Fe4AlSi3 (space group P4/mmm, No. 123) by r2SCAN -> volume 10.4 Å³/atom
BaScAlO4 (space group Imma, No. 74) by HSE06 -> volume 13.6 Å³/atom
SrTa2O6 (strontium metatantalate) (space group P-31m, No. 162), (10-10)-plane biaxial strain: +1.2% by MACE-MPA-0+D3(BJ) (machine-learned potential) -> volume 14.8 Å³/atom; vs measured: unstrained SrTa2O6 (Pnma): volume = 13.12 Å³/atom (diffraction)
PdGa2F8 (space group C2/m, No. 12) by r²SCAN+rVV10 -> volume 11.5 Å³/atom
TaGeW2Si2 (space group Amm2) by PET-OMat-S (machine-learned potential) -> volume 15.3 Å³/atom
Rb3TaTe4 (space group I-43m, No. 217), (001)-plane biaxial strain: +1.2% by SevenNet-0 (machine-learned potential) -> volume 42.9 Å³/atom
C16H10ZnN4O2 (space group P-1, No. 2), under 2 GPa pressure by PET-OMAD-S+D3(BJ) (machine-learned potential) -> volume 8.7 Å³/atom
Sc5P4S (space group I4/mmm), at 9 GPa by HSE06 -> volume 17.1 Å³/atom
BaPtBiO6 (space group P-31c, No. 163) by r2SCAN -> volume 16.5 Å³/atom
Ru2Al3 (space group I4/mmm), at 2.5 GPa by PBEsol -> volume 13.3 Å³/atom
antiperovskite Sr3SnO (space group Pm-3m, No. 221) by r2SCAN -> volume 27.4 Å³/atom
SnSTe (space group P3m1, No. 156) by LDA -> volume 25.7 Å³/atom
MnCr5 (space group Cmmm, No. 65) by r2SCAN -> volume 11.1 Å³/atom
Sc2S3 (scandium sesquisulfide) (space group Fddd, No. 70), ε_[001] = +0.8%, uniaxial by r2SCAN -> volume 21.4 Å³/atom
FePtCuNi2 (space group Pm, No. 6), Pm-type order, 47% pairs of dissimilar atoms by MACE-MPA-0 (machine-learned potential) -> volume 12.6 Å³/atom
HfTi2Se6 (space group C2/m, No. 12), (001)-plane biaxial strain: -0.8% by r2SCAN -> volume 24.1 Å³/atom